With PBE, we obtain for titanium vanadium carbide (TiVC2) (Pmmm) a DOS near EF (about ±0.2 eV) of 0.584 states/eV per atom and a Fermi velocity averaged over the Fermi surface of 3.896 10⁵ m/s.

With PBE, we obtain for the Co-Ni-Al compound Co2NiAl (I4/mmm) a DOS near EF (about ±0.2 eV) of 1.197 states/eV per atom, a Fermi velocity averaged over the Fermi surface of 2.293 10⁵ m/s, a spin polarization ratio near the Fermi energy of -71.98 % and a maximum atom-resolved spin moment of 1.386 μ_B.

With LDA, we obtain for Ga3AlN2AsP (Cm) (+1.5% biaxial strain in the (010) plane) a DOS near EF (about ±0.2 eV) of 0.107 states/eV per atom, a strain energy of 4.241 meV per atom and an average in-plane stress (tensile positive) of 2.973 GPa.

Calculations on the Ir-Co compound Ir3Co7 (P3m1) (at 10 GPa) with LDA yield a DOS near EF (about ±0.2 eV) of 1.116 states/eV per atom, a spin polarization ratio near the Fermi energy of -8.90 % and a maximum atom-resolved spin moment of 1.557 μ_B.

With rVV10, we obtain for the Ru-Rh-Co compound Ru2RhCo (P2/m) (+2.25% shear strain between [100] and [010]) a DOS near EF (about ±0.2 eV) of 1.319 states/eV per atom, a Fermi velocity averaged over the Fermi surface of 4.075 10⁵ m/s, a strain energy of 3.701 meV per atom and a τ_shear of 3.912 GPa.

Calculations on RuNbO4 (Cmmm) with PBE yield a DOS near EF (about ±0.2 eV) of 0.570 states/eV per atom, a spin polarization ratio near the Fermi energy of -44.71 % and a maximum atom-resolved spin moment of 0.802 μ_B.

With PBE, we obtain for titanium disilicide (TiSi2) (Cmcm) (on the lattice of HfSi2) a DOS near EF (about ±0.2 eV) of 0.317 states/eV per atom, a free-carrier plasma energy averaged over all directions of 2.833 eV and a directionally averaged resistivity–mean free path product of 26.09 10⁻¹⁶ Ω m². As measured, unstrained TiSi2 (Fddd) has a plasma energy of 4.2 eV (Drude fit to optical constants).

Calculations on the Rh-Co-Ag compound RhCo4Ag (P-6) with PBEsol yield a DOS near EF (about ±0.2 eV) of 0.838 states/eV per atom, a spin polarization ratio near the Fermi energy of -66.80 % and a maximum atom-resolved spin moment of 1.841 μ_B.

With PBEsol, we obtain for platinum copper silicide (Pt6CuSi) (P4/mmm) (at 1.5 GPa) a DOS near EF (about ±0.2 eV) of 0.889 states/eV per atom.

With rSCAN, we obtain for ordered Ta0.4Nb0.6N (P-6m2) a DOS near EF (about ±0.2 eV) of 0.050 states/eV per atom.

With PW91, we obtain for ZrPtSi2 (Pmn21) (+3% biaxial strain in the (001) plane) a DOS near EF (about ±0.2 eV) of 0.301 states/eV per atom.

With LDA, we obtain for Ge2C3 (R3m) (at 2 GPa) (remark: doubtful) a DOS near EF (about ±0.2 eV) of 0.153 states/eV per atom.

With r2SCAN, we obtain for tungsten diarsenide (WAs2) (C2/m) (-2.4% biaxial strain in the (010) plane) a DOS near EF (about ±0.2 eV) of 0.395 states/eV per atom.

Calculations on Ge7C (P3m1) with PBEsol yield a DOS near EF (about ±0.2 eV) of 0.083 states/eV per atom.

Calculations on HfZr3Si3Ge (Pm) with PBE yield a DOS near EF (about ±0.2 eV) of 0.256 states/eV per atom.

With LDA, we obtain for Ba2TiRuO6 (P4/mmm) (-3% biaxial strain in the (001) plane) a DOS near EF (about ±0.2 eV) of 0.332 states/eV per atom and a maximum atom-resolved spin moment of 0.000 μ_B.